Calculated properties

HSE06 hybrid DFT run on Ba3 S8 Sn2 Sr1 (C2) finished: V/N = 29.9 A^3/atom
vdW-DF-cx run on Al2 La1 Si2 (P-3m1) finished: V/N = 21.4 A^3/atom
DFT (PBEsol) run on Bi2 La2 P1 Sb1 Y2 (P2/m) finished: V/N = 30.1 A^3/atom
r2SCAN meta-GGA run on Ga2O3 (Ia-3), at 1.5 GPa finished: V/N = 9.9 A^3/atom; vs measured: Ga2O3 (C2/m) at ambient pressure: volume = 10.44 Å³/atom (273 K, diffraction)
DFT-LDA run on Al1 Bi1 Se1 (P21/m), uniaxially strained by -1.2% along [010] finished: V/N = 28.3 A^3/atom
WC run on C1 Hf2 O1 (I41/amd) finished: V/N = 12.0 A^3/atom
rigid-ion Morse (force field) run on Mg5ZnO6 (P4/mmm), +3% biaxial strain in the (001) plane finished: V/N = 9.8 A^3/atom
MACE-MPA-0+D3(BJ) (machine-learned potential) run on CdHgS2 (I-42d) finished: V/N = 25.7 A^3/atom
HISS+SOC run on In2 Te1 (R-3m), at 4 GPa finished: V/N = 27.6 A^3/atom
optPBE-vdW run on As4 Ga1 In4 P1 (Imm2) finished: V/N = 28.1 A^3/atom
DFT (PBEsol) run on I3 P1 Zn3 (Pm) finished: V/N = 28.9 A^3/atom
r2SCAN meta-GGA run on Cr1 Rb1 S2 (R3m), +1% equibiaxial strain in (10-10) finished: V/N = 22.0 A^3/atom
rSCAN run on Pd (Fm-3m), +3.6% uniaxial strain along [110] finished: V/N = 15.0 A^3/atom; vs measured: unstrained Pd (Fm-3m): volume = 14.71 Å³/atom (diffraction)
optPBE-vdW run on Ca1 O6 Te1 Zr1 (P312) finished: V/N = 14.1 A^3/atom
DFT-LDA run on Cs1 N4 Rb1 V2 (F-43m), uniaxially strained by +2% along [110] finished: V/N = 17.4 A^3/atom
DFT (PBEsol) run on Cu1 K4 O2 Rb1 S1 (P4/mmm) finished: V/N = 26.6 A^3/atom
BEEF-vdW run on O2 S1 (Aea2), at 1 GPa finished: V/N = 18.8 A^3/atom; vs measured: O2 S1 (Aea2) at ambient pressure: volume = 18.45 Å³/atom (143 K, diffraction)
WC run on WSi (P4/nmm) finished: V/N = 14.0 A^3/atom
HSE06 hybrid DFT run on Ni1 Rh1 Zn2 (P4/mmm) finished: V/N = 12.7 A^3/atom
r²SCAN+D3(BJ)-ATM run on In3 N8 Sc5 (Immm) finished: V/N = 11.8 A^3/atom
r²SCAN50 run on Al3 As2 Ga1 Sb2 (Cm) finished: V/N = 25.0 A^3/atom
BEEF-vdW run on Ag5 Au1 (Pmmm) finished: V/N = 18.6 A^3/atom
r2SCAN meta-GGA run on Sr2AgMg (P4/mmm) finished: V/N = 33.1 A^3/atom
r2SCAN meta-GGA run on Br1 H1 In1 (C2/m) finished: V/N = 32.8 A^3/atom